Simulation summary

formula; space group; system; experiment; functional; remark; result
EuAgSeF; P4/nmm; -; band gap 2.11 eV (powder, diffuse reflectance spectroscopy); r2SCAN meta-GGA; -; calculated band gap E_g 0.00 eV
CaBi; P4/mmm; (110) surface, 5.2 Å film; -; GGA-PBEsol; -; electronic density of states near the Fermi level (within about 0.2 eV) 1.172 states/eV per atom
monoclinic GaS (gallium sulfide); Cm; -; GaS (β): band gap 2.5 eV (indirect); r²SCAN+D3(BJ)-ATM; -; calculated band gap E_g 1.94 eV
NbRh5; Cmmm; (100) surface, 7.7 Å film; -; HSE06 hybrid DFT; -; calculated band gap E_g 0.00 eV
hexagonal NbW2C3 (niobium tungsten carbide); P-6m2; N_C (next to 6 W), 1-in-12 replacement; -; r2SCAN meta-GGA; -; energy of substitution -1.49 eV
cubic Ti3InN (titanium indium nitride); Pm-3m; Y_In, 1-in-8 replacement; -; MS0; doubtful: it includes the strain energy of another functional's geometry; energy of substitution 2.03 eV
monoclinic Ga7P2As5; Cm; Se_As (site 3 of 5), 1-in-10 replacement; -; r2SCAN meta-GGA; -; "unit-cell parameter a 17.33 Å; b 3.990 Å; lattice parameter c 9.747 Å; mean dopant-site bond length (CN = 4) 2.556 Å; change in cell volume per atom 1.576 %"
MgVN2; R-3m; (11-20) surface, 5.8 Å film; -; HSE06 hybrid DFT; -; E_vac − E_VBM 3.65 eV
TlInCdGeSe4; I222; -; -; HSE06 hybrid DFT; -; mean bond length at the In site for 10-fold coordination 3.464 Å
tetragonal PdS; -; Mg_Pd (site 2 of 3), 1-in-16 replacement; -; vdW-DF3-opt1; -; calculated highest occupied to lowest unoccupied eigenvalue gap 0.103 eV
trigonal Ba3Hf2ZrO9 (barium hafnium zirconium oxide); P-3m1; neutral V_Ba (site 1 of 2), 45-atom supercell, elemental reference states; -; GGA-PBEsol; -; energy of formation 8.71 eV
rhombohedral IrPd3As8 (iridium palladium arsenide); R-3; (0001) facet, 10.4 Å thick; -; HISS; -; work function Φ 5.01 eV
Ag12InAl3; P4/mmm; neutral Ag vacancy (site 1 of 5), 32-atom cell; -; HSE06 hybrid DFT; -; electronic density of states near the Fermi level (within about 0.4 eV) 0.280 states/eV per atom
hexagonal YMn6Sn6 intermetallic; P6/mmm; Fe_Mn, 1-in-18 replacement; -; DFT-LDA; -; "electronic density of states near the Fermi level (within about 0.4 eV) 0.813 states/eV per atom; spin polarization P close to the Fermi level -34.22 %; total magnetic moment per cell 54.19 Bohr magnetons; largest local magnetic moment (spin contribution) 3.471 Bohr magnetons"
tetragonal Ba4CaZn intermetallic; P4/mmm; (101) facet, 8.0 Å thick; -; DFT-LDA; -; electronic density of states near the Fermi level (within about 0.2 eV) 1.958 states/eV per atom
monoclinic Ga5AlN3P3; Cm; neutral V_Ga (next to 1 N), 36-atom supercell, elemental reference states; -; r2SCAN meta-GGA; -; energy of formation 3.58 eV